Calculated properties

| Crystal | Space group | System | Method | Remark | Result | experimental value |
|---|---|---|---|---|---|---|
| CuBaAs | #194 | neutral Ba vacancy, 24-atom cell, from the pure elements | PET-MAD-S 1.6 (machine-learned potential) | - | formation energy E_f 3.81 eV | - |
| ScRh4 | C2/m | - | r²SCAN+SOC | - | DOS within ~0.4 eV of E_F 0.988 states/eV per atom | - |
| Fe₄LuGe₂ | #136 | - | DFT-PBEsol | - | DOS within ~0.4 eV of E_F 0.883 states/eV per atom; spin polarization near E_F -12.48 %; maximum local spin moment 0.993 μ_B | ordered moment 0.44 μB (for Fe, in the low-temperature orthorhombic phase, by neutron diffraction) |
| Pt₂CaGeSi | #129 | (1 0 0) surface plane, 10.6 Å film | vdW-DF3-opt2 | - | work function 4.32 eV | - |
| IrHf₆Sb₂ | #157 | neutral Hf vacancy (14-fold site), 27-atom cell, from the pure elements | DFT-HSE06 | doubtful: it includes the strain energy of another functional's geometry | formation energy E_f 2.97 eV | - |
| SnYCsCl₆ | #149 | (112̄0) surface plane, 14.3 Å film | DFT-r2SCAN | - | electron affinity (EA) 2.48 eV | - |
| AlGa₂PSb₂ | #8 | substitutional Te impurity at the Sb site, 1 in 10 | DFT-r2SCAN | - | a 7.241 Å; lattice constant b 12.68 Å; unit-cell parameter c 4.181 Å; avg. dopant–NN distance (4 neighbors) 2.745 Å; relative change in mean atomic volume 1.322 % | - |
| W₂TaHfSi₂ | #42 | (1 1 0) surface plane, 8.7 Å film | DFT-PBEsol | - | DOS within ~0.2 eV of E_F 0.811 states/eV per atom | - |
| VRbN₂ | #122 | - | rMS-RPBEl | - | electron band mass 0.29 m_e | - |
| AgIn2AsTe2 | I-4m2 | - | DFT-r2SCAN | - | Voigt–Reuss–Hill shear modulus 17.20 GPa; E_VRH 45.32 GPa; elastic stiffness constant C11 67.54 GPa; elastic stiffness constant C12 18.01 GPa; elastic stiffness constant C13 35.24 GPa; elastic stiffness constant C33 62.37 GPa | - |
| beta-WSi₂ | - | - | r²SCANh | - | calculated largest energy gap near the Fermi level 0.543 eV; calculated energy gap between occupied and unoccupied states 0.543 eV | WSi2 (hexagonal, P6222): band gap 0.4 eV (film, resistivity vs temperature) |
| CoRhMg₂Sb₂ | #15 | - | DFT-PBEsol | - | DOS within ~0.4 eV of E_F 0.570 states/eV per atom; spin polarization near E_F -2.33 %; maximum local spin moment 0.830 μ_B | - |